Formula & Symmetry & System & Theory & Result & experimental value \\
\hline
Cd$_{4}$HgZnTe$_{6}$ (cadmium mercury zinc telluride) & P3m1, no. 156 & under uniaxial strain of +2% in the [0001] direction & HSE06 hybrid DFT & a-axis lattice constant 4.559 angstrom; unit-cell parameter c 23.07 angstrom; D$_{calc}$ 5.923 g/cm^3; nearest-neighbor distance averaged over all atoms 2.803 angstrom; distance from tellurium to the closest atom in its first coordination shell 2.695 angstrom; longest Te bond length in the first coordination shell 2.869 angstrom & - \\
trirutile Bi$_{2}$MgO$_{6}$ & - & +2% (001) biaxial strain & r2SCAN meta-GGA & a-axis lattice constant 4.943 angstrom; unit-cell parameter c 9.658 angstrom; D$_{calc}$ 7.575 g/cm^3; nearest-neighbor distance averaged over all atoms 2.098 angstrom; distance from bismuth to the closest atom in its first coordination shell 2.101 angstrom; longest Bi bond length in the first coordination shell 2.147 angstrom & unstrained Bi2MgO6 (P42/mnm): a = 4.826, c = 9.719 Å (powder) \\
Zr$_{2}$GaC (zirconium gallium carbide) & P6$_{3}$/mmc, no. 194 & - & r2SCAN meta-GGA & a-axis lattice constant 3.333 angstrom; unit-cell parameter c 14.16 angstrom; D$_{calc}$ 6.443 g/cm^3; nearest-neighbor distance averaged over all atoms 2.472 angstrom & - \\
intermetallic Nb$_{2}$Co$_{3}$Al & P4/mmm, no. 123 & +3% (110) biaxial strain & r2SCAN meta-GGA & a-axis lattice constant 2.772 angstrom; unit-cell parameter c 10.40 angstrom; D$_{calc}$ 8.110 g/cm^3; nearest-neighbor distance averaged over all atoms 2.533 angstrom; distance from aluminum to the closest atom in its first coordination shell 2.422 angstrom; longest Al bond length in the first coordination shell 2.522 angstrom & - \\
intermetallic Zr$_{8}$Ru$_{3}$Zn & P4/mmm, no. 123 & - & DFT (PBEsol) & a-axis lattice constant 3.256 angstrom; unit-cell parameter c 21.25 angstrom; D$_{calc}$ 8.094 g/cm^3; nearest-neighbor distance averaged over all atoms 2.822 angstrom & - \\
Fe$_{2}$ZrSi$_{2}$ (iron zirconium silicide) & I4/mmm, no. 139 & - & DFT (PBEsol) & a-axis lattice constant 3.807 angstrom; unit-cell parameter c 9.317 angstrom; D$_{calc}$ 6.371 g/cm^3; nearest-neighbor distance averaged over all atoms 2.366 angstrom & - \\
MgAl$_{2}$Se$_{4}$ (magnesium aluminum selenide) & R$\bar{3}$m, no. 166 & - & r²SCAN+D3(BJ) & a-axis lattice constant 3.865 angstrom; unit-cell parameter c 38.58 angstrom; D$_{calc}$ 3.934 g/cm^3; nearest-neighbor distance averaged over all atoms 2.387 angstrom & - \\
intermetallic Au$_{2}$InBi & P4/mmm, no. 123 & - & r2SCAN meta-GGA & a-axis lattice constant 4.106 angstrom; unit-cell parameter c 5.802 angstrom; D$_{calc}$ 12.19 g/cm^3; nearest-neighbor distance averaged over all atoms 2.901 angstrom; distance from gold to the closest atom in its first coordination shell 2.901 angstrom; longest Au bond length in the first coordination shell 2.903 angstrom & - \\
Zr$_{2}$NiS$_{4}$ (zirconium nickel sulfide) & Cm, no. 8 & - & r2SCAN meta-GGA & a-axis lattice constant 13.23 angstrom; b lattice parameter 3.687 angstrom; unit-cell parameter c 6.313 angstrom; D$_{calc}$ 4.532 g/cm^3; nearest-neighbor distance averaged over all atoms 2.361 angstrom; angle between the a and c axes of the conventional cell 118.5 ° & - \\
BSeS & P-1 & - & r²SCAN+D3(BJ) & a-axis lattice constant 4.125 angstrom; b lattice parameter 5.692 angstrom; unit-cell parameter c 6.272 angstrom; D$_{calc}$ 2.963 g/cm^3; nearest-neighbor distance averaged over all atoms 1.853 angstrom & - \\
rhombohedral SnCdO$_{3}$ & - & under uniaxial strain of +1.2% in the [1$\bar{1}$00] direction & HSE06 hybrid DFT & a-axis lattice constant 5.505 angstrom; unit-cell parameter c 15.03 angstrom; D$_{calc}$ 7.114 g/cm^3; nearest-neighbor distance averaged over all atoms 2.082 angstrom; distance from cadmium to the closest atom in its first coordination shell 2.221 angstrom; longest Cd bond length in the first coordination shell 2.515 angstrom & unstrained SnCdO3 (ilmenite, R-3): a = 5.453, c = 14.96 Å (298 K); unstrained SnCdO3 (perovskite type, Pnma): density = 7.615 g/cm³ (X-ray cell volume) \\
intermetallic Ba$_{4}$Mg$_{4}$AlGa$_{3}$ & I4mm, no. 107 & under uniaxial strain of -0.75% in the [110] direction & r2SCAN meta-GGA & a-axis lattice constant 6.820 angstrom; unit-cell parameter c 15.91 angstrom; D$_{calc}$ 3.962 g/cm^3; nearest-neighbor distance averaged over all atoms 3.100 angstrom; distance from magnesium to the closest atom in its first coordination shell 2.852 angstrom; longest Mg bond length in the first coordination shell 2.911 angstrom & - \\
CuAl2-type CuIn$_{2}$ & I4/mcm, no. 140 & - & r2SCAN meta-GGA & a-axis lattice constant 6.613 angstrom; unit-cell parameter c 5.377 angstrom; D$_{calc}$ 8.282 g/cm^3; nearest-neighbor distance averaged over all atoms 2.774 angstrom & - \\
C$_{4}$H$_{6}$I$_{2}$N$_{2}$Zn & Cmcm, no. 63 & P = 1 GPa & r²SCAN+D3(BJ) & a-axis lattice constant 8.380 angstrom; b lattice parameter 10.71 angstrom; unit-cell parameter c 10.35 angstrom; D$_{calc}$ 2.870 g/cm^3; nearest-neighbor distance averaged over all atoms 1.356 angstrom; distance from hydrogen to the closest atom in its first coordination shell 1.086 angstrom & C4H6I2N2Zn (Cmcm): a = 8.705, b = 11.391, c = 10.512 Å (220 K, diffraction, on the paper's own axes) \\
intermetallic Mn$_{14}$CrCo & P4/mmm, no. 123 & P = 8 GPa & r2SCAN meta-GGA & a-axis lattice constant 4.883 angstrom; unit-cell parameter c 6.859 angstrom; D$_{calc}$ 8.935 g/cm^3; nearest-neighbor distance averaged over all atoms 2.425 angstrom; distance from chromium to the closest atom in its first coordination shell 2.442 angstrom; longest Cr bond length in the first coordination shell 2.450 angstrom & - \\
intermetallic Ti$_{3}$Cu$_{2}$Al & P4/mmm, no. 123 & - & r2SCAN meta-GGA & a-axis lattice constant 2.816 angstrom; unit-cell parameter c 11.14 angstrom; D$_{calc}$ 5.598 g/cm^3; nearest-neighbor distance averaged over all atoms 2.699 angstrom & - \\
intermetallic Y$_{2}$Ag & P$\bar{6}$2m, no. 189 & P = 2 GPa & r2SCAN meta-GGA & a-axis lattice constant 7.503 angstrom; unit-cell parameter c 4.923 angstrom; D$_{calc}$ 5.931 g/cm^3; nearest-neighbor distance averaged over all atoms 2.912 angstrom; distance from yttrium to the closest atom in its first coordination shell 2.804 angstrom; longest Y bond length in the first coordination shell 3.945 angstrom & - \\
TiWNbC$_{3}$ (titanium tungsten niobium carbide) & P3m1, no. 156 & - & r2SCAN meta-GGA & a-axis lattice constant 3.104 angstrom; unit-cell parameter c 7.614 angstrom; D$_{calc}$ 9.426 g/cm^3; nearest-neighbor distance averaged over all atoms 2.187 angstrom & - \\
intermetallic TiTaNiAl$_{5}$ & P4/mmm, no. 123 & - & r2SCAN meta-GGA & a-axis lattice constant 3.791 angstrom; unit-cell parameter c 8.416 angstrom; D$_{calc}$ 5.799 g/cm^3; nearest-neighbor distance averaged over all atoms 2.681 angstrom & - \\
C$_{4}$H$_{4}$GaI$_{3}$N$_{2}$ & P$\bar{1}$, no. 2 & -1.6% (001) biaxial strain & r²SCAN+D3(BJ) & a-axis lattice constant 7.082 angstrom; b lattice parameter 9.215 angstrom; unit-cell parameter c 9.511 angstrom; D$_{calc}$ 3.291 g/cm^3; nearest-neighbor distance averaged over all atoms 1.494 angstrom; distance from hydrogen to the closest atom in its first coordination shell 1.082 angstrom & C4H4GaI3N2 (P-1): a = 7.149, b = 9.399, c = 9.517 Å (single crystal, 123 K, single-crystal X-ray diffraction, on the paper's own axes) \\
SrRuCoO$_{6}$ (strontium ruthenium cobalt oxide) & P$\bar{3}$1m, no. 162 & - & DFT (PBEsol) & a-axis lattice constant 5.066 angstrom; unit-cell parameter c 10.40 angstrom; D$_{calc}$ 4.938 g/cm^3; nearest-neighbor distance averaged over all atoms 1.942 angstrom & - \\
Ga2Br3I3 & P-6 & at 3 GPa & r²SCAN+D3(BJ) & a-axis lattice constant 6.778 angstrom; unit-cell parameter c 6.336 angstrom; D$_{calc}$ 5.005 g/cm^3; nearest-neighbor distance averaged over all atoms 2.357 angstrom; mean distance between the gallium site and the 3 closest atoms 2.357 angstrom & - \\
β-GaSe & P63/mmc & -1% uniaxial strain along [11-20] & HSE06+D3 & a-axis lattice constant 3.758 angstrom; unit-cell parameter c 16.46 angstrom; D$_{calc}$ 4.937 g/cm^3; nearest-neighbor distance averaged over all atoms 2.450 angstrom; distance from selenium to the closest atom in its first coordination shell 2.452 angstrom; longest Se bond length in the first coordination shell 2.459 angstrom & unstrained GaSe (P63/mmc): a = 3.76, c = 15.94 Å (X-ray diffraction); unstrained GaSe (hexagonal, P63/mmc): density = 5.03 g/cm³ \\
antifluorite Rb$_{2}$O & - & P = 1 GPa & HSE06 hybrid DFT & a-axis lattice constant 6.696 angstrom; D$_{calc}$ 4.136 g/cm^3; nearest-neighbor distance averaged over all atoms 2.899 angstrom; distance from rubidium to the closest atom in its first coordination shell 2.899 angstrom; longest Rb bond length in the first coordination shell 2.899 angstrom; (V − V$_{0}$)/V$_{0}$ -3.421 % & Rb2O (cubic, Fm-3m) at ambient pressure: a = 6.742 Å, density = 4 g/cm³ (298 K) \\